## cubic KBaSb (space group F$\bar{4}$3m)
PBEsol+D3(BJ) results
calculated bandgap: 1.28 eV

## LaCuSi (space group P63/mmc), -4.5% uniaxial strain along [11-20]
HSE06 results
calculated bandgap: 0.00 eV

## Pb2HgSeTe2 (space group P1)
AM05 results
calculated bandgap: 0.52 eV

## ZnAl2Se4 (space group P-42m)
HSE06 results
remark: doubtful: the differences between the cells may be largely numerical noise or rounding
calculated bandgap: 3.05 eV
measured: ZnAl2Se4 (I-4): band gap = 3.52 eV (13 K, optical energy gap)

## monoclinic SnPtS$_3$Se (space group Pm)
HSE06+D3(BJ) results
calculated bandgap: 1.26 eV

## tetragonal Fr$_2$AgYBr$_2$Cl$_4$ (space group I4/mmm)
optB86b-vdW results
calculated bandgap: 3.43 eV

## K₂InBiI₆ (space group R3̄, no. 148)
revM06 results
calculated bandgap: 3.05 eV

## tetragonal SrCu$_2$O$_2$ (space group I4$_1$/amd), +0.5% biaxial strain in the (001) plane
mBJ results
calculated bandgap: 2.16 eV
measured: SrCu2O2 (I41/amd): band gap = 3.2 eV (p-type)

## CsPdCl3 (space group C2/m), on the lattice of CsPdBr3
HSE06 results
calculated bandgap: 3.23 eV

## triclinic TlPS$_2$TeSe (space group P1)
HSE06 results
calculated bandgap: 1.53 eV

## orthorhombic BiSb$_3$Se$_6$ (space group Pmn2$_1$)
DD-r²SCANH results
calculated bandgap: 1.28 eV

## orthorhombic In$_3$Al$_2$P$_4$Sb (space group Imm2), +1.6% uniaxial strain along [100]
LDA results
calculated bandgap: 0.52 eV

## cubic CaYCuSi (space group F$\bar{4}$3m)
HSEsol results
calculated bandgap: 0.00 eV

## tetragonal Mg$_2$Zn$_2$SeTe$_3$ (space group P$\bar{4}$m2), +2.25% shear strain between [100] and [001]
HSE06 results
calculated bandgap: 2.49 eV

## triclinic Te$_2$O$_3$F$_2$ (space group P$\bar{1}$), -1% biaxial strain in the (001) plane
vdW-DF-cx results
calculated bandgap: 3.41 eV

## monoclinic Sr$_2$ZnO$_2$Br$_2$ (space group C2/m), -1% biaxial strain in the (100) plane
B3LYP+SOC results
calculated bandgap: 5.49 eV

## tetragonal CoSn$_2$ (space group I4/mcm), -3% uniaxial strain along [110]
HSE06 results
calculated bandgap: 0.00 eV

## orthorhombic Sr$_2$BeP$_2$ (space group Cmc2$_1$)
HSE06 results
remark: doubtful
calculated bandgap: 0.26 eV

## delafossite InCuO$_2$
revM11 results
calculated bandgap: 7.78 eV

## rock-salt ZrN (space group Fm-3m), -0.8% biaxial strain in the (110) plane
PBEsol results
calculated bandgap: 0.00 eV
measured: unstrained ZrN (Fm-3m): band gap = 0 eV (a metal, no gap)

## cubic MgRuIrGa (space group F$\bar{4}$3m), on the lattice of MgRuIrSn
r²SCAN+SOC results
calculated bandgap: 0.00 eV

## orthorhombic C$_2$N$_2$ (space group Pbca)
HSE06+D3 results
calculated bandgap: 6.26 eV

## NaSnN (space group P63mc)
mTASK results
calculated bandgap: 2.42 eV

## rhombohedral Mg$_2$BeHgS$_4$ (space group R3m)
r²SCAN0 results
calculated bandgap: 3.07 eV

## zinc-blende AlAs, -1% biaxial strain in the (111) plane
HSE06 results
calculated bandgap: 2.05 eV
measured: unstrained AlAs (F-43m): band gap = 2.16 eV

## orthorhombic FeBr$_4$ (space group Cmmm)
LDA results
calculated bandgap: 0.00 eV

## trigonal GaB$_2$NAs$_2$ (space group P3m1)
r2SCAN results
calculated bandgap: 0.25 eV

## Y2In (space group P63/mmc)
PBEsol+U results
calculated bandgap: 0.00 eV

## orthorhombic FrCs$_3$Br$_4$ (space group Cmmm)
DD-RSH-CAM results
calculated bandgap: 7.46 eV

## tetragonal AgCd$_2$AlTe$_4$ (space group I$\bar{4}$2m), +1.5% biaxial strain in the (001) plane
DD-RSH-CAM results
calculated bandgap: 1.91 eV

## cubic NaMgIrH$_6$ (space group F$\bar{4}$3m)
HSE06 results
calculated bandgap: 4.74 eV

## monoclinic Na$_2$Ga$_2$S$_3$Se (space group C2)
HISS results
calculated bandgap: 4.13 eV